Simulation summary

AgAsO2 in C2 was studied in rSCAN, where its calculated direct band gap equals 2.839 eV.

Within PBE+D3(BJ), In2Al3As5 in C2 (biaxially strained by -2% in the (001) plane) is found to have a calculated direct band gap of 0.896 eV.

Mg3Zn4O7 in R3m (R3m site ordering, fraction of unlike pairs = 29%) was studied in DFT-PBEsol, where its calculated direct band gap equals 1.186 eV.

Within DFT (LDA), GeO in Cmc2_1 is found to have a calculated direct band gap of 2.146 eV.

wurtzite ZnO was studied in PBE0, where its calculated direct band gap equals 3.148 eV. Measurements on ZnO (P63mc) find a band gap of 3.2 eV (300 K).

Within optB86b-vdW, cubic CsPbCl3 is found to have a calculated direct band gap of 2.094 eV.

An atomically thin sheet of SnBiInTe4 was studied in DFT-PBE, where its calculated direct band gap equals 0.664 eV.

Within DFT (LDA), ScNbO4 in P-4m2 (under 4 GPa) is found to have a calculated direct band gap of 2.047 eV. Measurements on ScNbO4 (monoclinic wolframite-type, P2/c) at ambient pressure find a band gap of 4.8 eV (powder, UV-vis diffuse reflectance).

Within PBE0@PBE, Al3InN4 in Pm-3m (-1% axial strain in the [110] direction) is found to have a calculated direct band gap of 5.404 eV.

Within DFT-HSE06, AlBNP in P3m1 (at 5 GPa) is found to have a calculated direct band gap of 2.295 eV.

zinc-blende CdSe in F-43m was studied in MS2, where its calculated direct band gap equals 0.919 eV. Experimentally, it has a band gap of 1.67 eV (zincblende).

Within DFT-HSE06, BaSrHfSnO6 in Pmmm is found to have a calculated direct band gap of 4.944 eV.

AlB4N3As2 in Cm (using the AlB4N3P2 cell parameters) was studied in r2SCAN+D3(BJ), where its calculated direct band gap equals 1.667 eV.

Within HSEsol, BaCaHf2O6 in P4/mmm is found to have a calculated direct band gap of 5.466 eV.

GaAlSe3 in C2/m was studied in HSE06@PBE, where its calculated direct band gap equals 1.084 eV.

Within mBJ, zinc-blende ZnSe in F-43m is found to have a calculated direct band gap of 2.648 eV. Experimentally, ZnSe (F-43m) has a band gap of 2.6 eV (0 K).

Within PBE+D3(BJ), MoSSe in P-6m2 (+3% (0001) biaxial strain, out-of-plane dimension fixed) is found to have a calculated direct band gap of 0.561 eV.

gamma-P3N5 (biaxially strained by +1.2% in the (001) plane) was studied in DFT-PBEsol, where its calculated direct band gap equals 2.965 eV.

Al2PAs in P3m1 (+3.6% biaxial strain in the (0001) plane) was studied in GW (G0W0@LDA), where its calculated direct band gap equals 1.740 eV.

Within DFT (LDA), an atomically thin sheet of Bi is found to have a calculated direct band gap of 0.777 eV.

YSc4InN6 in Cm was studied in r2SCAN+rVV10, where its calculated direct band gap equals 0.948 eV.

wurtzite AlSb (biaxially strained by -4.5% in the (0001) plane) was studied in GLLB-SC, where its calculated direct band gap equals 1.992 eV. In experiments on unstrained AlSb (zincblende, F-43m), the smallest direct gap is 2.32 eV (77 K, optical).

Within HSE06@PBE, CsCl-type CsI is found to have a calculated direct band gap of 4.668 eV. As measured, it has a band gap of 6.2 eV.

InGaTe2 in I222 (-1% biaxial strain in the (010) plane) was studied in HSE06@PBE (remark: doubtful: the k-points may have missed a band edge, or a crossing of bands), where its calculated direct band gap equals 0.466 eV.

Within GW (G0W0@PBEsol), vacancy-ordered double perovskite Cs2TeCl6 is found to have a calculated direct band gap of 4.414 eV.

Pb2ZrTiO6 in Pmm2 (+1.5% biaxial strain in the (010) plane) was studied in PBE0, where its calculated direct band gap equals 4.360 eV.

rock-salt NaCl (-3% axial strain in the [111] direction) was studied in PBEsol+D3, where its calculated direct band gap equals 4.927 eV. Experiment gives unstrained NaCl (NaCl structure, Fm-3m) a band gap of 8.61 eV.

CdAl2Se4 in Fd-3m was studied in SCAN, where its calculated direct band gap equals 2.011 eV. In the lab, CdAl2Se4 (I-4) shows a band gap of 3.08 eV (13 K, optical energy gap).

Within HSE06@PBE, CsAgO in I4/mmm is found to have a calculated direct band gap of 2.944 eV.

Within DFT-HSE06, Cd2STe in P6_3mc is found to have a calculated direct band gap of 0.939 eV.

An atomically thin sheet of GeSb2S2Te2 was studied in HSE06@PBE, where its calculated direct band gap equals 1.496 eV.

YInSi2O7 in C2 (-1% axial strain in the [001] direction) was studied in HSE06@PBE, where its calculated direct band gap equals 5.230 eV.